{"formula": "BaCuSeF(100) slab", "sg": "P4/nmm", "case": "4.2-Å-thick slab", "xc": "DFT-r2SCAN", "VBM depth below vacuum [eV]": 3.64, "experimental value": "BaCuSeF (P4/nmm): ionisation energy 5.17 eV (film, XPS/UPS)"}
{"formula": "Pb3SnSe2Te2(010) slab", "sg": "Cm", "case": "11.0-Å-thick slab", "xc": "TM", "VBM depth below vacuum [eV]": 4.49}
{"formula": "In4Se3S", "sg": "Pm", "case": "sheet, 1 layer", "xc": "r2SCAN+D3(BJ)", "remark": "doubtful", "VBM depth below vacuum [eV]": 6.28}
{"formula": "ZnAlAsSe(11-20) slab", "sg": "R3m", "case": "4.0-Å-thick slab", "xc": "DFT-HSE06", "VBM depth below vacuum [eV]": 6.33}
{"formula": "SiP", "sg": "R-3m", "case": "sheet, 3 layers", "xc": "mTASK", "VBM depth below vacuum [eV]": 5.51}
{"formula": "vacancy-ordered double perovskite Cs2TeCl6(111) slab", "sg": "Fm-3m", "case": "6.0-Å-thick slab", "xc": "DFT-PBEsol", "VBM depth below vacuum [eV]": 6.01}
{"formula": "LiSnBr3(010) slab", "sg": "P2_1/m", "case": "8.6-Å-thick slab", "xc": "HISS", "VBM depth below vacuum [eV]": 7.04}
{"formula": "AgCl(11-20) slab", "sg": "R3m", "case": "6.3-Å-thick slab", "xc": "DFT-r2SCAN", "VBM depth below vacuum [eV]": 6.74, "experimental value": "AgCl (Fm-3m): ionisation energy 6 eV (photoemission threshold)"}
{"formula": "Pb2SSe", "sg": "P4/nmm", "case": "(110) surface, 12.3 Å film", "xc": "TASK", "VBM depth below vacuum [eV]": 4.47}
{"formula": "Hg2InSe(110) slab", "sg": "C2/m", "case": "7.8-Å-thick slab", "xc": "HISS", "VBM depth below vacuum [eV]": 5.03}
{"formula": "KHO(010) slab", "sg": "P2_1/c", "case": "5.9-Å-thick slab", "xc": "DFT-r2SCAN", "VBM depth below vacuum [eV]": 4.00}
{"formula": "BiSb5Se6Te3", "sg": "Cm", "case": "2D sheet, thickness of 2 layers", "xc": "rMS-RPBEl", "VBM depth below vacuum [eV]": 5.21}
{"formula": "Na2ZnPH", "sg": "P21/m", "case": "(010) surface, 9.9 Å film", "xc": "HSE12", "VBM depth below vacuum [eV]": 4.60}
{"formula": "K3CrH6(110) slab", "sg": "Fm-3m", "case": "5.9-Å-thick slab", "xc": "BLYP", "VBM depth below vacuum [eV]": 2.76}
{"formula": "YHSe2", "sg": "P2_1/m", "case": "2D sheet, thickness of 2 layers", "xc": "DFT (LDA)", "VBM depth below vacuum [eV]": 6.08}
{"formula": "wurtsalt ZnZrN2(11-20) slab", "sg": "P3m1", "case": "9.8-Å-thick slab", "xc": "DFT (LDA)", "VBM depth below vacuum [eV]": 4.72}